Task: estimate the DFT-r2SCAN result for Mg2Ir5ZnB2 (P4/mbm).
Answer: lattice parameter a 9.394 angstrom and length of lattice vector c 2.916 angstrom

Q: What does DFT-r2SCAN give for Ba2Cd (I4/mmm)?
A: The lattice parameter a is 4.292 angstrom, the length of lattice vector c is 15.46 angstrom, the volumetric mass density is 4.515 g/cm3, the average nearest-neighbor distance is 3.631 angstrom and the shortest interatomic distance is 3.631 angstrom.
Measurements on Ba2Cd (I4/mmm) find a = 4.272, c = 15.2 Å (diffraction).

Q: What does DFT-r2SCAN give for tin on the indium site (Sn_{In}) in Mg3Au2In (Pmc21) (1 in every 4 substituted)?
A: The lattice parameter a is 4.439 angstrom, the b lattice parameter is 8.505 angstrom, the length of lattice vector c is 6.265 angstrom, the average distance from the dopant site to its 13 nearest neighbors is 3.160 angstrom and the change in cell volume per atom is 0.440 %.

Task: estimate the r2SCAN+D3(BJ) result for Mo2VReS8 (Cm).
Answer: lattice parameter a 24.38 angstrom, b lattice parameter 3.184 angstrom and length of lattice vector c 5.490 angstrom

Q: What does DFT-r2SCAN give for hafnium on the lanthanum site (Hf_{La}) (site 1 of 2) in LaAlGe (lanthanum aluminum germanide) (P63/mmc) (1 in every 12 substituted)?
A: The lattice parameter a is 4.270 angstrom, the length of lattice vector c is 17.63 angstrom, the average distance from the dopant site to its 12 nearest neighbors is 3.202 angstrom and the change in cell volume per atom is -2.138 %.

Q: What does DFT-PBEsol give for YbHg (Pm-3m)?
A: The lattice parameter a is 3.664 angstrom.
As measured, it has a = 3.731 Å (CsCl type).

Task: estimate the DFT-r2SCAN result for Ca3Tl4Al2 (C2/m).
Answer: lattice parameter a 11.56 angstrom, b lattice parameter 4.852 angstrom, length of lattice vector c 9.302 angstrom, volumetric mass density 6.939 g/cm3, average nearest-neighbor distance 2.925 angstrom and angle between the a and c axes of the conventional cell 114.6 °

Q: What does DFT-PBEsol give for Cr2CoC (Pnma)?
A: The lattice parameter a is 5.132 angstrom, the b lattice parameter is 6.449 angstrom, the length of lattice vector c is 4.424 angstrom, the volumetric mass density is 7.936 g/cm3, the average nearest-neighbor distance is 1.983 angstrom and the shortest interatomic distance is 1.922 angstrom.